First-principles data

* Mg3WN4 (C2/m): MACE-MPA-0 (machine-learned potential) mean atomic volume 13 Å3/atom
* M-niobia (I4/mmm), under uniaxial strain of +1% in the [110] direction: CHGNet 0.3.0 (machine-learned potential) mean atomic volume 15 Å3/atom [lab value: unstrained Nb2O5 (I4/mmm): volume 14.29 Å³/atom (diffraction)]